We ran GW (G0W0 from PBEsol) on a neutral C interstitial in La2CN3Cl (space group Cmmm) (28-atom cell) and found that its computed max. energy gap near EF is 2.249 eV and its computed energy gap between occupied and unoccupied states is 2.249 eV.

When Be substituting for Al (site 4 of 5) in Ga3Al5P2As6 (space group R3m) (1 in 15) is calculated with DFT-r2SCAN, the computed max. energy gap near EF is 1.269 eV and the computed energy gap between occupied and unoccupied states is 0.000 eV.

We ran LDA+U on trirutile-type NiTa2O6 and found that its computed max. energy gap near EF is 2.558 eV and its computed energy gap between occupied and unoccupied states is 2.558 eV.

When Cu-site Co in spinel GeCu2O4 (space group I4_1/amd) (1/8 substitution) is calculated with TPSSh (remark: not the ground state; doubtful), the computed max. energy gap near EF is 1.312 eV and the computed energy gap between occupied and unoccupied states is 1.312 eV.

When cubic CaAgRhH6 (space group F-43m) is calculated with DFT-r2SCAN, the computed max. energy gap near EF is 2.561 eV and the computed energy gap between occupied and unoccupied states is 2.561 eV.

When F-site Br in cubic Rb2PbZnF6 (space group Fm-3m) (1/24 substitution) is calculated with PBEsol+D3(BJ), the computed max. energy gap near EF is 3.596 eV and the computed energy gap between occupied and unoccupied states is 3.596 eV.

When undoped SnSe2 (P-3m1) is measured, the band gap is 1.23 eV (piezoreflectance and absorption). When Sn-site Co in 1T-SnSe2 (space group P-3m1) (1/9 substitution) is calculated with DFT-HSE06, the computed max. energy gap near EF is 0.586 eV, the computed energy gap between occupied and unoccupied states is 0.258 eV and the largest single-site spin moment (m_max) is 0.403 μ_B.

Experiment gives Ga0.75Al0.25As (alloy, F-43m) a band gap of 1.81 eV (film, 300 K, direct, reflectivity). When As-site Bi (site 1 of 4) in trigonal Ga3AlAs4 (space group P3m1) (1/16 substitution) is calculated with DFT-PBEsol, the computed max. energy gap near EF is 0.263 eV and the computed energy gap between occupied and unoccupied states is 0.263 eV.

In the lab, undoped CdZnSe2 (alloy, F-43m) shows a band gap of 2.1 eV (experimental value quoted from Adachi's 2009 compilation). When neutral interstitial Zn in monoclinic CdZnSe2 (space group C2) (36-atom host supercell) is calculated with SCAN+rVV10, the computed max. energy gap near EF is 0.446 eV and the computed energy gap between occupied and unoccupied states is 0.000 eV.

We ran M08-HX on P-site Si in orthorhombic SrCaMgPAs (space group Cmc2_1) (1/6 substitution) (remark: doubtful: a hybrid seldom loses a moment, so this one has probably kept a false state from its start) and found that its computed max. energy gap near EF is 1.957 eV, its computed energy gap between occupied and unoccupied states is 0.000 eV, its net spin magnetic moment per cell is 0.000 μ_B and its largest single-site spin moment (m_max) is 0.002 μ_B.

We ran DFT-HSE06 on monoclinic NaAuS2O8 (space group P2_1/c) and found that its computed max. energy gap near EF is 3.689 eV and its computed energy gap between occupied and unoccupied states is 3.689 eV.

We ran B1WC on a neutral Au vacancy defect in rhombohedral Ba2AuO2Cl (space group R-3m) (42-atom host supercell) and found that its computed max. energy gap near EF is 3.087 eV, its net spin magnetic moment per cell is 1 μ_B and its largest single-site spin moment (m_max) is 0.092 μ_B.